First-principles data

Q: What does r2SCAN give for Tb2Er2Fe2NiCuC4 (space group P-4m2)?
A: The K0 is 130 GPa.

Q: What does r2SCAN+rVV10 give for YbCrSb (space group P4/nmm)?
A: The K0 is 61 GPa.

Q: What does PBEsol give for TiMo6S8 (space group R-3)?
A: The K0 is 107 GPa.

Task: estimate the r2SCAN result for Mn9Ga4Al3 (space group P4/mmm).
Answer: K0 75 GPa

Q: What does r2SCAN give for SmRu2B2 (space group Fddd)?
A: The K0 is 188 GPa.

Q: What does PBEsol give for Zr2Ir3Pt3 (space group Pmmm)?
A: The K0 is 276 GPa.

Task: estimate the r2SCAN result for SrCuF4 (space group I4/mcm).
Answer: K0 74 GPa

Q: What does r2SCAN+U give for Mn6CrO7 (space group C2/m)?
A: The K0 is 153 GPa.

Q: What does r2SCAN give for Sc6Hf2H15 (space group Imm2)?
A: The K0 is 111 GPa.

Q: What does r2SCAN give for Mn2Ni3Ga (space group C2/m)?
A: The K0 is 162 GPa.

Q: What does r2SCAN give for Zr2Mn3Ga (space group R-3m)?
A: The K0 is 92 GPa.

Task: estimate the r2SCAN+U result for Cu3O2(BO3) (space group P21/c).
Answer: K0 79 GPa

Q: What does PBEsol give for Nb12Mn3Fe (space group Fm-3)?
A: The K0 is 178 GPa.

Q: What does PBEsol give for Fe7B3 (space group P63mc)?
A: The K0 is 242 GPa.

Q: What does r2SCAN give for MnAs (space group Fm-3m)?
A: The K0 is 82 GPa.
In experiments on MnAs (P63/mmc), the bulk modulus is 28.8 GPa (single crystal, Reuss value from compliances measured by Dörfler and Bärner).

Q: What does r2SCAN give for SrMnN2 (space group P21/c)?
A: The K0 is 77 GPa.

Q: What does r2SCAN+U give for VMo2O5 (space group Cc)?
A: The K0 is 196 GPa.

Task: estimate the r2SCAN+U result for CuSiO3 (copper(II) metasilicate) (space group Pnma).
Answer: K0 160 GPa

Q: What does r2SCAN give for LiReO4 (lithium rhenate(VII)) (space group P63mc)?
A: The K0 is 23 GPa.

Q: What does r2SCAN give for Ti4CrAl3 (space group P4/mmm)?
A: The K0 is 109 GPa.

Task: estimate the r2SCAN+U result for Mg3V7Si5O20 (space group C2/m).
Answer: K0 199 GPa

Q: What does r2SCAN give for Rb3BaNi2Ir2O12 (space group R3m)?
A: The K0 is 92 GPa.

Q: What does PBEsol give for YCo2Cu3 (space group P6/mmm)?
A: The K0 is 145 GPa.

Task: estimate the r2SCAN+U result for NiFe2O4 (space group C2/m).
Answer: K0 191 GPa
In experiments on NiFe2O4 (spinel, Fd-3m), the bulk modulus is 182 GPa.